DFT results

* TaW2ZrSe8 in Pmm2: PBE+D3(BJ) density of states within about 0.4 eV of the Fermi level 0.500 states/eV per atom
* NiCu(110) in C2/m, film 4.7 angstroms in thickness: GGA-PBEsol (remark: doubtful) spin polarisation near the Fermi level -73.03 %
* CoCu in Pmmn: MEAM (force field) lowest optical phonon at the zone centre (negative if imaginary) 127.2 cm⁻¹
* VNbO4(100) in P-42_1m, film 4.7 angstroms in thickness: GGA-PBE work function 5.19 eV
* Mg5CdSe4S2 in Cm: r²SCAN density 3.348 g/cm³, mean distance to the nearest neighbour 2.497 Å, lattice constant a 7.223 Å, lattice constant b 12.50 Å, lattice constant c 6.745 Å, β of the conventional cell 90.08 °
* Mn2PdNi, (110)-oriented film, approximately 8 Å thick, indexed in the unit cell of the ordered structure: r²SCAN magnetic moment 2.28 μB per atom
* β-ZrSi in Cmcm, (010) surface, 14.8 Å film: MACE-MPA-0 (machine-learned potential) surface energy 1.87 J/m²
* LaSi2TaO8 in I-4m2: r2SCAN+D3(BJ)-ATM elastic constant C33 473.2 GPa, elastic constant C44 62.80 GPa, Poisson's ratio (Hill average) 0.337, longitudinal speed of sound in a polycrystal 7.109 km/s, transverse speed of sound in a polycrystal 3.526 km/s, elastic Debye temperature 518.4 K
* K2O6BrCl in R3m: r²SCAN volume 16.6 Å³ per atom
* Sn3SSe5, neutral Se vacancy (site 2 of 5) in a sheet, 27-atom cell: GGA-PBE computed widest gap near the Fermi level 0.855 eV, computed gap between filled and empty levels 0.066 eV
* BeZn in R-3m: GGA-PBE density of states within about 0.4 eV of the Fermi level 0.183 states/eV per atom
* Li2TaNbO6 in R3, neutral Li-site vacancy (site 2 of 2), 40 atoms per supercell, pure elements as reference: MACE-MPA-0 (machine-learned potential) formation energy 3.78 eV
* rock-salt SnSe in Fm-3m, (110) surface, 6.3 Å film: r²SCAN surface energy 0.51 J/m²
* InGaAl2O6 in Cm, neutral Al-site vacancy (6-fold site), calculated in a cell of 30 atoms: GGA-PBEsol net spin moment of the cell 3 μB, largest spin moment on one atom 0.513 μB
* MgSiO3 in R3c, neutral Mg vacancy, 40-atom cell, from the pure elements: SevenNet-0+D3(BJ) (machine-learned potential) formation energy 7.84 eV
* VFeCoGe in F-43m, Ta incorporated on the vanadium sublattice, 1 out of 8: WC (remark: doubtful: the average over energy may be far from the value at the Fermi level itself, and can even change the other way) spin polarisation near the Fermi level 54.80 %
* ZrTi3O8 in Pm: GGA-PBEsol computed widest gap near the Fermi level 2.954 eV, computed gap between filled and empty levels 2.954 eV
* InAlP2 in Cm: r²SCAN shear modulus (Hill average) 42.15 GPa, Young's modulus (Hill average) 107.3 GPa, Poisson's ratio (Hill average) 0.273, Vickers hardness (empirical estimate) 6.365 GPa, longitudinal speed of sound in a polycrystal 6.056 km/s, transverse speed of sound in a polycrystal 3.382 km/s
* In4TeSSe2 in Cm: PBE+D3(BJ) shear modulus (Hill average) 13.92 GPa, Young's modulus (Hill average) 35.47 GPa, highest zone-centre vibration of the computed cell 261.0 cm⁻¹, energy of mixing from In2TeSe and In2SSe in the Cm structure 9.436 meV/atom
* MgYTl in P-62m: r²SCAN lattice constant a 7.530 Å, lattice constant c 4.630 Å; vs measured: a = 7.505, c = 4.598 Å (diffraction)
* GdBi2O4I in P4/mmm, Y incorporated on the Gd sublattice, 1 out of 4: PET-OMat-S (machine-learned potential) substitution energy -0.17 eV
* FeNiTe2(11-20) in P-3m1, film 7.8 angstroms in thickness: GGA-PBEsol (remark: doubtful) surface energy 0.75 J/m²
* InGaPAs(11-20) in R3m, film 8.1 angstroms in thickness: HSE electron affinity 3.64 eV
* chalcopyrite CuAlSe2 in I-42d: MS2 (remark: doubtful: it includes the strain energy of another functional's geometry) formation energy -0.63 eV per atom
* Si3GeSn2(100) in Imm2, 4.1-Å-thick slab passivated with hydrogen: MACE-MPA-0 (machine-learned potential) surface energy relative to the bulk and H2 molecules 0.167 J/m²
* Hf2Au(001) in I4/mmm, film 17.3 angstroms in thickness: PW91 work function 4.08 eV
* SnSSe in C2/m, freestanding sheet, 2L: PBE+D3(BJ) electron affinity 5.26 eV
* Zn4TeS3 in P-43m: GGA-PBE computed band gap 1.21 eV
* Ta2PdS6 in C2/m: DFT-LDA density of states within about 0.2 eV of the Fermi level 0.154 states/eV per atom
* HfZrGe2O8 in I-4: DFT-LDA electron effective mass 0.78 electron masses
* RuCoGeSi in P2_1: DFT-LDA magnetic moment 0.16 μB per atom
* Al4As3PO16 in I-4: GGA-PBEsol formation energy -2.12 eV per atom